Computed values

According to PBEsol+DMFT, TiSb3P in #6 has a largest long-lived d-shell local moment in the paramagnetic state of 0.282 μB, a largest unscreened (instantaneous) d-shell local moment of 1.654 μB and a quasiparticle mass enhancement of 1.185.
At the optB88-vdW level, the lead niobium oxide Pb3Nb2O8 in #166 shows an electron effective mass of 1.81 m_0.
At the r2SCAN meta-GGA level, CaBePH in P3m1 shows a reciprocal of the direction-averaged inverse hole effective mass of 0.448 m_0, a Hill-averaged shear modulus GH of 61.57 GPa, a polycrystalline Young's modulus (Hill) of 144.8 GPa, a second-order elastic constant C11 of 187.2 GPa and a second-order elastic constant C12 of 43.59 GPa.
According to GGA-PBEsol, VTe in Cmcm (+2.4% uniaxial strain along [100]) has a total magnetic moment per atom of 0.00 μB/atom.
At the r2SCAN meta-GGA level, cubic KTaO3 shows a mean atomic volume of 12.8 A^3/atom. As measured, it has a volume of 12.69 Å³/atom (298 K, diffraction).
At the optB88-vdW level, the cadmium lead selenide CdPb3Se4 in #121 shows a second-order elastic constant C11 of 38.31 GPa, a second-order elastic constant C12 of 35.07 GPa, a second-order elastic constant C13 of 35.81 GPa, a second-order elastic constant C33 of 39.57 GPa and a second-order elastic constant C44 of -7.07 GPa.
At the HSE06 hybrid DFT level, the lanthanum aluminum fluoride LaAlF6 in #225 (+2% strain applied along the [110] axis) shows an electron effective mass of 0.64 m_0.
According to PBEsol+SOC, Mn2FeSn in P4/mmm (on the lattice of Mn2FeGe) has a calculated E_gap of 0.00 eV.